Calculated properties

At the PBEsol level, Fe8Al [I4/mmm] shows a bulk modulus K of 211 GPa.
At the PBEsol level, NaSr2LaSe4 [P2/m] (-1.5% biaxial strain in the (001) plane) shows a lowest optical phonon frequency at Γ (imaginary shown as negative) of 61.88 1/cm, a relative permittivity ε<sub>r</sub> (electronic contribution, averaged over directions) of 5.944 and a zero-frequency electronic refractive index (directional average) of 2.438.
According to r2SCAN+D3(BJ)-ATM, RhKSe<sub>2</sub> [P-3m1] (remark: without LO-TO splitting) has a highest optical phonon frequency at Γ of 235 1/cm.
At the PET-MAD-S 1.6 (machine-learned potential) level, K<sub>3</sub>F<sub>2</sub>Cl [P-3m1] shows a formation energy from the elements of -2.70 eV per atom.
At the HSE06 level, PtSn4 [Ccce] shows a calculated band gap E<sub>g</sub> of 0.00 eV. Experimentally, it has a band gap of 0 eV (orthorhombic PtSn4 type, metallic, no gap).
According to r2SCAN, wolframite-type indium vanadate [P2/c] (ε<sub>biax</sub> = -3% in the (001) plane) has a cell volume per atom of 10.6 Å³ per atom. Measurements on unstrained InVO4 (Cmcm) find a volume of 13.53 Å³/atom (diffraction).
At the PET-MAD-S 1.6 (machine-learned potential) level, Al<sub>2</sub>In<sub>2</sub>PSb<sub>3</sub> [P3m1] shows a lowest optical phonon frequency at Γ (imaginary shown as negative) of 31.84 1/cm.
At the HSE06 level, cesium hexafluoroosmate(V) [R-3m] shows a lattice parameter along the a axis of 8.152 Å, a c lattice constant of 8.258 Å, a mass density of 4.582 g/cm^3 and an average nearest-neighbor distance of 2.045 Å.
At the optB88-vdW level, Sn<sub>2</sub>ZrS<sub>3</sub>Se<sub>3</sub> [P3m1] shows a formation energy from the elements of -0.78 eV per atom.
At the LDA+SOC level, Al3BSb4 [R3m] shows a N(E) within ~0.2 eV of E<sub>F</sub> of 0.030 states/eV per atom.
At the r2SCAN level, Al<sub>2</sub>KLiS<sub>4</sub> [I-4] shows a lowest optical phonon frequency at Γ (imaginary shown as negative) of 96.68 1/cm, a relative permittivity ε<sub>r</sub> (electronic contribution, averaged over directions) of 3.889, a zero-frequency electronic refractive index (directional average) of 1.972 and a n<sub>e</sub> − n<sub>o</sub> of -0.035.
At the HSE06 level, Al<sub>2</sub>Zn<sub>3</sub>S<sub>5</sub>Se [R3] shows a calculated band gap E<sub>g</sub> of 3.45 eV.
At the PBEsol level, SrGa4O7 [C2/c] (+0.75% uniaxial strain along [010]) shows an elastic strain energy of 0.283 meV atom⁻¹ and a longitudinal stress in uniaxial tension (+) or compression (−) of 0.861 GPa.
At the PBEsol level, Sn<sub>2</sub>Ge<sub>4</sub>Se<sub>2</sub>TeS<sub>3</sub> [Cm] shows a mass density of 5.523 g/cm^3, an average nearest-neighbor distance of 2.641 Å, a lattice parameter along the a axis of 21.21 Å, a length of lattice vector b of 3.973 Å, a c lattice constant of 6.811 Å and an angle β between the conventional lattice vectors a and c of 107.7 deg.
At the r2SCAN level, PdK<sub>2</sub>O<sub>2</sub> [Immm] shows a lattice parameter along the a axis of 3.137 Å, a length of lattice vector b of 6.052 Å, a c lattice constant of 8.508 Å, a mass density of 4.453 g/cm^3 and an average nearest-neighbor distance of 2.335 Å. Measurements on PdK2O2 (Immm) find a = 8.523, b = 6.089, c = 3.119 Å (X-ray diffraction, on the paper's own axes) and a density of 4.436 g/cm³ (X-ray density, X-ray diffraction).
According to PBEsol, Ti2Mo2SSe7 [P3m1] (remark: doubtful: it includes the strain energy of another functional's geometry) has a formation energy from the elements of -0.85 eV per atom.